At the PBEsol level, MnIrCoSn (F-43m) (-1% uniaxial strain along [110]) shows a volume of 14.2 Å³ per atom.

According to LDA, ordered Hf0.2Zr0.8N (I4/mmm) (+2.4% biaxial strain in the (001) plane) has a volume of 12.0 Å³ per atom.

According to PBEsol, layered LiNiO2 (at 8 GPa) has a volume of 7.8 Å³ per atom.

At the r2SCAN+rVV10 level, Mo5Ru3Ni2 (Cm) (at 7.5 GPa) shows a volume of 13.5 Å³ per atom.

According to PET-OMat-S (machine-learned potential), MgMnRu4Ga2 (P4/mmm) (P4/mmm order with 100% unlike pairs) has a volume of 13.9 Å³ per atom.

According to r2SCAN, Mg2Ni (I4/mcm) has a volume of 16.7 Å³ per atom. Measurements on Mg2Ni (P6222) find a volume of 17.25 Å³/atom (diffraction).

According to PET-OMat-S (machine-learned potential), BaCu2BiSb (Pmmn) has a volume of 25.1 Å³ per atom.

According to MACE-MPA-0 (machine-learned potential), SrCuMnGe2 (I-4m2) (+1% uniaxial strain along [001]) has a volume of 19.6 Å³ per atom.

According to r2SCAN, ordered PbS0.4Se0.2Te0.4 (I4mm) (at 4 GPa) has a volume of 28.6 Å³ per atom.

At the PET-OMat-S (machine-learned potential) level, ZrMnPt2 (Pmmm) (+1% biaxial strain in the (001) plane) (remark: not the ground state) shows a volume of 16.2 Å³ per atom.

At the HSE06 level, ZrTi2Pt2NiGe3 (P1) (P1 order with 56% unlike pairs) shows a volume of 17.2 Å³ per atom.

At the HSE06+D3 level, monoclinic ferrocene (C10H10Fe) (at 2 GPa) shows a volume of 8.1 Å³ per atom.

At the rVV10 level, C50H48N6S2 (P-1) shows a volume of 9.7 Å³ per atom.

At the PBEsol level, Sc4SbTe4 (C2/m) (-2% uniaxial strain along [001]) shows a volume of 26.3 Å³ per atom.

According to r2SCAN-L, Cr5B3 (I4/mcm) (at 6 GPa) has a volume of 8.9 Å³ per atom. Experiment gives Cr5B3 (I4/mcm) at ambient pressure a volume of 9.91 Å³/atom (diffraction).

According to PBEsol, Ir3Cu5 (P4mm) has a volume of 12.6 Å³ per atom.

At the PBEsol level, Sc4SbTe3 (Pmmm) shows a volume of 24.5 Å³ per atom.

At the r2SCAN+D3(BJ) level, ordered SnSSe0.25Te0.75 (P3m1) shows a volume of 26.8 Å³ per atom.

At the rev-vdW-DF2 level, CdPb2O2Cl2 (C2/m) shows a volume of 21.9 Å³ per atom.

According to PBEsol, Ba2PbO2S2 (P21/m) has a volume of 22.9 Å³ per atom.

At the PBEsol level, Cs3K2AgSb2 (R-3m) shows a volume of 40.2 Å³ per atom.

According to PET-OMat-S (machine-learned potential), ordered InAs0.5Sb0.5 (F-43m) has a volume of 33.1 Å³ per atom.

According to HSE06, Ta3ZnN (Cmcm) (at 6 GPa) has a volume of 13.8 Å³ per atom.

At the HSE06 level, Zr2CuAs2 (P63/mmc) shows a volume of 17.8 Å³ per atom.